DFT results

HoAlO3 (holmium aluminate) (Pnma); r²SCAN; cell volume per atom 10.1 A^3/atom [observed: volume 10.17 Å³/atom (diffraction)]
Sr2PbO4 (strontium orthoplumbate) (Pbam); r²SCAN; shear modulus 49 GPa; E 128 GPa